With vdW-DF3-opt2, we obtain for Bi$_{2}$Pb$_{2}$Te$_{5}$ [P$\bar{3}$m1] a cell volume per atom of 35.0 A^3/atom.
With DFT-r2SCAN, we obtain for PrNi2Pt3 [P6/mmm] a cell volume per atom of 16.7 A^3/atom.
Calculations on Al$_{2}$BeSiN$_{4}$ (010) [Pc] with r2SCAN+rVV10 yield an electron affinity E$_{ea}$ calculated with a semilocal XC functional of 0.55 eV and an ionization potential (semilocal DFT) of 6.25 eV.
Calculations on the neutral Ca vacancy in Pd$_{4}$Ca$_{3}$Si$_{4}$ [Immm] (Ca-rich conditions) with DFT-r2SCAN yield a formation energy of 3.53 eV.
With r2SCAN+rVV10, we obtain for Zn$_{5}$Eu [P6/mmm] a bulk modulus K of 77 GPa.
With r2SCAN+rVV10, we obtain for SnGa$_{4}$Sb$_{2}$Te (102) [I$\bar{4}$] a specific surface energy of 0.66 J/m^2.
Calculations on RhGe [Pnma] with DFT (LDA) yield a calculated band gap E$_{g}$ of 0.00 eV. Experiment gives RhGe (Pnma) a band gap of 0 eV (B31 (MnP type), a metal, no gap).
Calculations on the (101) surface of SrCaC2O6 [Pmc21] with DFT-r2SCAN yield a specific surface energy of 0.79 J/m^2.
Calculations on TaAlO$_{3}$ [C2/m] with DFT-r2SCAN yield a net magnetization of 0.00 μB per atom.
Calculations on Mn4Sb3Te [P-6m2] with DFT-r2SCAN yield a calculated band gap E$_{g}$ of 0.00 eV.
Calculations on a dilute Pt dopant in Ti$_{8}$C$_{2}$N$_{3}$ [C2/m] with DFT-r2SCAN yield a solution energy of Pt on the Ti site of 0.97 eV, a ΔH$_{sol}$(Pt on Ti site) at saturation of 3.04 eV and a volume change per Pt atom substituting for Ti of 1.0 Å3.
Calculations on Ta$_{2}$ZrN (001) [P4/nmm] with DFT-r2SCAN yield a workfunction of 2.89 eV.
With DFT-r2SCAN, we obtain for HfNbO4 [No. 12] a shear modulus G of 99 GPa and a tensile modulus of 257 GPa.
Calculations on an interstitial F atom in BeMgTe$_{2}$ [I$\bar{4}$2d] with r2SCAN+rVV10, against HSE06's band edges yield an acceptor ionization energy ΔE$_{A}$ from the valence band edge of 0.53 eV and a deepest defect level measured from the nearest band edge of 0.53 eV.
Calculations on Ag2HgSe2 [C2/m] with DFT-HSE06 yield a calculated minimum direct band gap of 1.83 eV and a calculated band gap in the presence of spin-orbit coupling of 1.19 eV.
With DFT-r2SCAN, we obtain for IrZrP [Pnma] a shear modulus G of 110 GPa and a tensile modulus of 284 GPa.
With RPA on RPBE's orbitals, for r2SCAN's lowest face, we obtain for B2 CaCd [Pm-3m] a surface energy γ (RPA) of 0.74 J/m^2.
With HSE06, as a correction to r2SCAN+U+rVV10, we obtain for ilmenite-type MnGeO$_{3}$ (01$\bar{1}$2) [R$\bar{3}$] a HSE06 ionisation potential (IP) of 6.35 eV and a HSE06 electron affinity of 2.77 eV.
Calculations on MgCu$_{2}$GeSe$_{4}$ [I$\bar{4}$2m] with HSE06+D3 yield a calculated band gap E$_{g}$ of 1.44 eV.
Calculations on the (0001) surface of CoNiSi4 [R-3m] with DFT-r2SCAN (remark: on the first side of (0001), S nearest to Si, H to Co) yield a ΔE‡_diss(H$_{2}$S*, r²SCAN) of 0.22 eV, an energy barrier for dissociating gaseous H$_{2}$S on the surface (r²SCAN) of 0.06 eV and a r2SCAN TS energy for H$_{2}$S dissociation relative to the gas-phase molecule and clean surface of 0.062 eV.
Calculations on Pd$_{16}$B$_{3}$ (010) [C2/c] with RPBE yield a specific surface energy of 1.18 J/m^2.
With r2SCAN with independent particles and HSE06's gap, we obtain for rock salt SrO [Fm$\bar{3}$m] (gap: HSE06, wavelength: 589, thickness: 500) a polarization anisotropy of the absorption onset of 0.00 eV, an α(589 nm) of 0.00 per μm, a maximum theoretical power conversion efficiency (PCE) of a solar absorber layer 500 nm thick of 0.0 %, an IPA optical dielectric constant of 3.33 and an Abbe number of 36.8. Experimentally, it has an electronic permittivity of 3.5.
With DFT-r2SCAN, we obtain for the neutral Nb vacancy in layered NbLiO$_{2}$ a change in total cell magnetization due to one vacancy of 1 μB.
With DFT-r2SCAN, we obtain for Zr3SnC [Cmcm] a volumetric mass density of 7.06 g/cm3, a crystal binding energy relative to isolated atoms of 6.38 eV/atom and a N(E$_{F}$) of 0.489 per eV per atom.